First-principles data

## Ca3Ni2O7 (space group Cmc21, no. 36)
HSE results
computed band-gap energy: 0.40 eV

## Mg2TeS (space group P3m1, no. 156)
HSE results
computed band-gap energy: 2.40 eV

## CsZn2(BO3)Cl2 (space group R32)
GW (G0W0 from r2SCAN) results
computed band-gap energy: 6.96 eV

## BaCu2O2 (space group I41/amd)
HSE results
computed band-gap energy: 2.58 eV

## C13H11NO3S (space group P-1, no. 2)
HSE results
computed band-gap energy: 4.53 eV

## Ca3Fe2Si3O12 (space group Ia-3d, no. 230)
HSE results
computed band-gap energy: 3.93 eV

## ilmenite-type TiSnO3 (space group R-3)
HSE results
computed band-gap energy: 1.89 eV
experimental value: band gap 1.82 eV (powder, diffuse reflectance)

## Cs4NaU3O12 (space group Im-3m, no. 229)
HSE results
computed band-gap energy: 0.00 eV

## Ba3CaPd (space group Pm-3m)
r²SCAN results
computed band-gap energy: 0.00 eV

## FrMgPO4·6H2O (space group F-43m, no. 216)
HSE results
computed band-gap energy: 6.29 eV

## CdUBr6 (space group C2/m, no. 12)
HSE results
computed band-gap energy: 2.95 eV

## Cs2Zn2PuTe4 (space group C2/m, no. 12)
r2SCAN+rVV10 results
computed band-gap energy: 0.00 eV

## MgRu2O6 (space group P321, no. 150)
HSE results
computed band-gap energy: 1.04 eV

## LiGaGe-type lithium zinc antimonide
HSE results
computed band-gap energy: 1.03 eV

## Y8Sn3GeTe4 (space group R-3m)
HSE results
computed band-gap energy: 0.00 eV

## KNiScS3 (space group P21/m, no. 11)
HSE results
computed band-gap energy: 1.39 eV